Simulation summary

Task: estimate the HSE06 result for Cd3Hg2Zn3S8 (space group P3m1) (ε_biax = -2% in the (0001) plane).
Answer: computed bandgap 1.54 eV

Q: What does HSE06 give for Zr4CN3 (space group Pmmm)?
A: The computed bandgap is 0.00 eV.

Q: What does r2SCANh give for zinc-blende CdS (space group F-43m)?
A: The computed bandgap is 2.12 eV.
Experiment gives it a band gap of 2.42 eV (sphalerite, 298 K).

Task: estimate the HSE03 result for V2O5 (space group Cc).
Answer: computed bandgap 2.56 eV
When V2O5 (orthorhombic Pmmn) is measured, the optical gap is 2.11 eV (powder, 300 K, UV-vis diffuse reflectance).